With GGA-PBE, we obtain for ordered HgTe₀.₅Se₀.₅ (space group Fmmm) a volume of 29 Å³ per atom.
Calculations on Pb2SSe (space group P3m1) with GGA-PBE yield a mean electron mass of 0.31 electron masses.
Calculations on TiPt₂PdSi₄ (space group Pm) with AM05 yield a density of states within about 0.2 eV of the Fermi level of 0.569 states/eV per atom.
Calculations on δ2-MoN (+1% uniaxial strain along [0001]) with MACE-MPA-0 (machine-learned potential) yield a lowest optical phonon at the zone centre (negative if imaginary) of 59.64 cm⁻¹.
With GGA-PBE, we obtain for LuNi₂Si₂ (space group I4/mmm) a volume of 15 Å³ per atom.
Calculations on TaNb₂CN₂ (space group P6̄m2) with GGA-PBEsol (remark: doubtful) yield a Drude plasma energy (along c) of 1.845 eV.
Calculations on ordered MoSe₀.₂₅S₁.₇₅ (space group Cm) with GFN1-xTB (tight binding) (remark: doubtful: it relaxed to a cell whose proportions differ from the given one's by over 8%) yield a bulk modulus of 51 GPa.
Calculations on ordered MgS₀.₈₇₅Se₀.₁₂₅ (space group P3m1) (-1% uniaxial strain along [0001]) with GGA-PBEsol yield a mean transverse strain of 0.302 %.
With GGA-PBE, we obtain for ZrRuN₂ (space group R3̄m) (+2% biaxial strain in the (0001) plane) a lattice constant a of 3.384 Å, a lattice constant c of 13.25 Å, a density of 8.350 g/cm³, a mean distance to the nearest neighbour of 2.224 Å, a shortest distance from N to its first shell of neighbours of 2.202 Å and a longest distance from N to its first shell of neighbours of 2.289 Å.
Calculations on Fe₂Ni₂O (space group Cmmm) (-1.5% uniaxial strain along [001]) with GGA-PBEsol yield a lattice constant a of 6.166 Å, a lattice constant b of 6.654 Å, a lattice constant c of 2.556 Å, a density of 7.759 g/cm³, a mean distance to the nearest neighbour of 1.965 Å and a shortest distance from Ni to its first shell of neighbours of 1.914 Å.
With PET-MAD-S 1.6 (machine-learned potential), we obtain for ordered W₀.₇₅Mo₀.₂₅O₃ (space group Amm2) (+2.4% uniaxial strain along [010]) an energy relative to the unstrained cell of 5.072 meV/atom and a uniaxial stress, positive in tension of 4.884 GPa.
Calculations on β-AgBiSe₂ (+3% uniaxial strain along [0001], other dimensions held) with GGA-PBE yield a calculated band gap of 0.3 eV. Measurements on unstrained AgBiSe2 (P-3m1) find a band gap of 0.6 eV (at an unstated temperature).
With GGA-PBEsol, we obtain for HfWCGe (space group R3m) a density of states within about 0.2 eV of the Fermi level of 0.382 states/eV per atom and a mean Fermi velocity of 4.325 10⁵ m/s.
With GLLB-SC, we obtain for Cd₅HgS₆ (space group P3m1) (+1.12% shear strain between [0001] and [11-20]) a mean electron mass of 0.15 electron masses.
Calculations on K₂BaSnO₄ (space group C2/m) (+3.6% biaxial strain in the (100) plane) with HSE06@PBE yield a calculated band gap of 3.0 eV.
With GGA-PBEsol, we obtain for Hf₂AuCuSi₄ (space group P4̄m2) (+1.6% biaxial strain in the (110) plane, other dimensions held) (remark: doubtful) an energy relative to the unstrained cell of 8.091 meV/atom.
Calculations on Cs₂AgCuO₂ (space group C2/m) with MACE-MPA-0 (machine-learned potential) yield an energy of formation of -1.0 eV per atom.
With GGA-PBE, we obtain for zinc-blende GaN (space group F4̄3m) (+1.5% uniaxial strain along [111]) a static permittivity of 11. Measurements on unstrained GaN (zincblende, F-43m) find a static permittivity of 9.4 (300 K).
With LDA, we obtain for Pb₄C₃Ge (space group Cm) (remark: doubtful: it includes the strain energy of another functional's geometry) an energy of formation of 0.8 eV per atom.
Calculations on MnFe₄Co₅ (space group P2/m) with r2SCAN+rVV10 yield a density of states within about 0.2 eV of the Fermi level of 0.861 states/eV per atom, a spin polarisation near the Fermi level of -59.33 % and a largest spin moment on one atom of 2.897 μB.
With PBE+D3(BJ), we obtain for In₄Te₂SeS (space group P3m1) (remark: doubtful: the gap is so narrow that the bands may be crossed or inverted) a calculated band gap of 0.1 eV.
Calculations on ordered W₀.₅Mo₀.₅Se₂ (space group P6̄m2) (+2% biaxial strain in the (0001) plane, other dimensions held) with HSE06@PBE yield a calculated smallest direct gap of 1.756 eV. Experiment gives unstrained W0.5Mo0.5Se2 (alloy, P63/mmc) a smallest direct gap of 1.56 eV (optical absorption at room temperature).
Calculations on HfZr3N4 (space group Cmmm) (-1.6% biaxial strain in the (010) plane) with GGA-PBEsol yield a volume of 11 Å³ per atom.
Calculations on SnZnO2 (space group P3m1) (at 12 GPa) with PET-OMat-S (machine-learned potential) yield an enthalpy relative to the R-3m structure of -0.53 meV/atom.
With GGA-PBE, we obtain for H₄MnO₂BrCl (space group Cm) (+1.5% uniaxial strain along [010]) (remark: doubtful) a mean electron mass of 2.57 electron masses.
Calculations on SrZrPd₂As₂ (space group R3m) with vdW-DF (remark: doubtful: it includes the strain energy of another functional's geometry) yield an energy of formation of -0.8 eV per atom.
With r²SCAN, we obtain for AlCdInO4 (space group R3m) a calculated band gap of 1.6 eV.
With PBE+D3(BJ), we obtain for AuInCl₄ (space group C2/m) a density of 4.831 g/cm³, a mean distance to the nearest neighbour of 2.565 Å, a lattice constant a of 11.75 Å, a lattice constant b of 3.799 Å, a lattice constant c of 7.057 Å and a β of the conventional cell of 98.14 °.
With RPBE, we obtain for cubic Rb3Bi (space group Fm-3m) a density of states within about 0.2 eV of the Fermi level of 0.048 states/eV per atom.
Calculations on ordered CdS₀.₇₅Se₀.₂₅ (space group P3m1) with r²SCAN yield a lattice constant a of 4.207 Å, a lattice constant c of 13.69 Å, a density of 4.944 g/cm³ and a mean distance to the nearest neighbour of 2.560 Å.
Calculations on ZrPtS₄ (space group C2/m) (-1.5% biaxial strain in the (100) plane) with PET-OMat-S+D3(BJ) (machine-learned potential) yield an energy relative to the unstrained cell of 4.226 meV/atom and a mean in-plane stress, positive in tension of -2.275 GPa.
With SCAN, we obtain for B1 VC a volume of 9 Å³ per atom. Measurements on it find a volume of 9.14 Å³/atom (diffraction).